{"formula": "ordered CrIn0.5Ga0.5O4", "sg": "No. 44", "xc": "r²SCAN", "remark": "without LO-TO splitting", "maximum zone-center phonon frequency (no LO-TO splitting) [cm⁻¹]": 752}
{"formula": "Bi2CdSe2Te2", "sg": "No. 5", "xc": "r²SCAN", "remark": "without LO-TO splitting", "maximum zone-center phonon frequency (no LO-TO splitting) [cm⁻¹]": 162}
{"formula": "CoF6Sn", "sg": "No. 148", "xc": "r²SCAN", "remark": "without LO-TO splitting", "maximum zone-center phonon frequency (no LO-TO splitting) [cm⁻¹]": 601}
{"formula": "ZnWO4", "sg": "P2/c", "experiment": "highest zone-centre phonon = 906.9 cm⁻¹ (Raman scattering)", "xc": "HSE", "remark": "without LO-TO splitting", "maximum zone-center phonon frequency (no LO-TO splitting) [cm⁻¹]": 927}
{"formula": "AlPt6Zr", "sg": "No. 123", "xc": "EAM (force field)", "remark": "without LO-TO splitting", "maximum zone-center phonon frequency (no LO-TO splitting) [cm⁻¹]": 258}
{"formula": "CuGaIrMg", "sg": "No. 216", "xc": "GGA-PBEsol", "remark": "without LO-TO splitting", "maximum zone-center phonon frequency (no LO-TO splitting) [cm⁻¹]": 319}
{"formula": "fluorite-type Al2Pt", "sg": "No. 225", "case": "under uniaxial strain of +2.4% in the [111] direction", "xc": "MEAM (force field)", "remark": "without LO-TO splitting", "maximum zone-center phonon frequency (no LO-TO splitting) [cm⁻¹]": 391}
{"formula": "CoGa3Ni2Zr3", "sg": "No. 189", "xc": "GGA-PBEsol", "remark": "without LO-TO splitting", "maximum zone-center phonon frequency (no LO-TO splitting) [cm⁻¹]": 239}